Computed values

At the HISS+SOC level, Ca₂Cd₂ZnTe₅ (space group R3m) shows a calculated bandgap of 1.8 eV. According to r2SCAN, HfSiC₂ (space group P3m1) (+1% uniaxial strain along [0001]) has an atomic volume of 13 Å³/atom. According to r2SCAN, MgGa2HfO6 (space group R3) (-1.2% uniaxial strain along [11-20]) has a lowest ω_opt(Γ) (< 0 if imaginary) of 143.8 cm^-1, an average ε∞ of 3.929 and a polarization-averaged long-wavelength refractive index of 1.982. According to PET-OMAD-S (machine-learned potential), GaB₄P₄Sb (space group I4̄) has a Hill shear modulus of 95.55 GPa, an aggregate Young's modulus Y (VRH) of 230.5 GPa, an elastic tensor component C11 of 243.3 GPa, an elastic tensor component C12 of 64.12 GPa, an elastic tensor component C13 of 83.32 GPa and an elastic tensor component C33 of 228.3 GPa. At the PET-OMat-S (machine-learned potential) level, CaCrMnP₂ (space group I4̄m2) (+1.5% biaxial strain in the (100) plane) shows a lowest ω_opt(Γ) (< 0 if imaginary) of 160.0 cm^-1. According to r2SCAN+rVV10, Ga2Al2BAs5 (space group R3m) has a conduction-band effective mass of 0.10 m_0. According to r2SCAN, CsAgF₅ (space group C2/m) has a formation energy per atom of -1.7 eV atom⁻¹. According to PBEsol, CuTe₂S (space group Cm) (on the lattice of AgTe2S) has a calculated bandgap of 0.0 eV. At the PET-OMAD-S (machine-learned potential) level, MgBeSi₂P₄ (space group I4̄) shows an atomic volume of 19 Å³/atom. At the PBEsol level, ScPt2Cd (space group I-4m2) (remark: without LO-TO splitting) shows a highest Γ-point phonon frequency of 243 cm^-1. According to HSE06, SrSnS₃ (space group C2/m) has a calculated bandgap of 1.5 eV. At the TPSS level, BeO₂ (space group Pa3̄) (remark: doubtful) shows a hole effective mass (harmonic mean over directions) of 1.075 m_0. At the r2SCAN level, LaCu₂GeSi (space group I4mm) shows a volumetric mass density of 6.942 g/cc, an average distance from each atom to its closest neighbor of 2.580 Å, a lattice parameter a of 4.180 Å, a c of 10.04 Å and a mean distance d_avg of the 4 nearest atoms from the Cu site of 2.444 Å. At the r2SCAN level, La2CoIrGe2 (space group P-4m2) shows a density of states within about 0.4 eV of the Fermi energy of 0.583 states/eV per atom, a near-EF spin polarization of 13.09 %, a highest Γ-point phonon frequency of the simulation cell of 230.6 cm^-1, a max. atomic spin moment ms of 1.152 μ_B and an alloy formation enthalpy from the P4/nmm parent compounds LaCoGe and LaIrGe of 7.096 meV atom⁻¹. At the r2SCAN level, ZnAlBO4 (space group I-4) (at 4 GPa) shows a static relative permittivity of 7. At the evGW0@PBEsol level, NaNbF₆ (space group Fm3̄m) shows a calculated bandgap of 11.4 eV. According to PBEsol, Pt₅In (space group P6̄2m) has a c-axis resistivity scaling figure of merit (ρ0λ) of 9.632 10⁻¹⁶ Ω m². When Sb2Se2Te (R3m) is measured, a = 4.112, c = 29.495 Å (diffraction). At the r2SCAN+rVV10 level, Sb₂Se₂Te (space group R3m) shows a lattice parameter a of 4.118 Å, a c of 29.57 Å, a volumetric mass density of 6.070 g/cc and an average distance from each atom to its closest neighbor of 2.907 Å. According to optB88-vdW, ZnHfF₆ (space group R3̄) (on the lattice of ZnTiF6) has a calculated bandgap of 6.3 eV. At the MS-PBEl level, TiPdAl (space group P-62m) shows a formation energy per atom of -0.7 eV atom⁻¹. According to r2SCAN, BeCd₃STe₃ (space group P3m1) has an atomic volume of 30 Å³/atom. According to HSE06, KAlSbH (space group R3m) (+2% biaxial strain in the (0001) plane) has a calculated smallest direct gap of 2.409 eV. According to MACE-MPA-0 (machine-learned potential), MgZrIrCo (space group F-43m) (+1.5% biaxial strain in the (110) plane) (remark: without LO-TO splitting) has a highest Γ-point phonon frequency of 304 cm^-1. At the HSE06 level, CaCuPtSi₂ (space group I4̄m2) (+1.2% biaxial strain in the (001) plane) shows a density of states within about 0.2 eV of the Fermi energy of 0.340 states/eV per atom, an energy relative to the unstrained structure of 2.534 meV atom⁻¹ and a mean biaxial stress (tension positive) of 1.993 GPa. According to PET-OMAD-S (machine-learned potential), CaMg₇Se₈ (space group F4̄3m) has a B0 of 45 GPa. At the PBEsol level, Sr₂Bi₂O₂Te₃ (space group C2/m) shows a B0 of 35 GPa. At the HSE12 level, Co₃PtN (space group Pm3̄m) shows a magnetic moment per atom of 1.2 μB per atom. According to rVV10, ZrSe₂Cl₂ (space group P1̄) has a B0 of 27 GPa. According to PET-MAD-S 1.6 (machine-learned potential), BaLa₂Se₃ (space group P3̄m1) (+2.4% shear strain between [11-20] and [0001]) has a lowest ω_opt(Γ) (< 0 if imaginary) of 67.17 cm^-1. According to PET-OMat-S (machine-learned potential), In₅Al₃As₄Sb₄ (space group R3m) has a B0 of 46 GPa. According to HSE06, Ga3AlPAs3 (space group P3m1) (+2% biaxial strain in the (0001) plane, other dimensions held) has a calculated smallest direct gap of 1.359 eV, an energy relative to the unstrained structure of 10.29 meV atom⁻¹ and a mean biaxial stress (tension positive) of 3.534 GPa. At the TPSS level, Rh2Al3 (space group I4/mmm) shows a density of states within about 0.4 eV of the Fermi energy of 0.472 states/eV per atom.